Simulation summary

Measurements on unstrained AgAlSe2 (I-42d) find a volume of 23.83 Å³/atom (diffraction). HSE06 hybrid DFT gives chalcopyrite AgAlSe2 (+1.6% uniaxial strain parallel to [110]) a volume per atom of 25 A^3/atom.
PET-MAD-S 1.6 (machine-learned potential) predicts that Ag4Ge2S4TeSe (Cm, #8) has a volume per atom of 24 A^3/atom.
DFT (PBEsol) predicts that YPt2Sn2 (I4/mmm) has a volume per atom of 22 A^3/atom.
BEEF-vdW predicts that K2TaNbO6 (Cm, #8) has a volume per atom of 13 A^3/atom.
SevenNet-l3i5 (machine-learned potential) predicts that NaHCl2 (Pnnm, #58) has a volume per atom of 21 A^3/atom.
r2SCAN meta-GGA predicts that Ga3B3As4Sb2 (P3m1, #156) (-2.4% biaxial strain parallel to (0001)) has a volume per atom of 19 A^3/atom.
Experiment gives MoO3 (P21/c) a volume of 13.18 Å³/atom (diffraction). PET-OMAD-S (machine-learned potential) gives beta′-MoO3 (P21/c) a volume per atom of 13 A^3/atom.
PET-MAD-S 1.6 (machine-learned potential) gives Sc2NbMo3 (R-3m, #166) a volume per atom of 19 A^3/atom.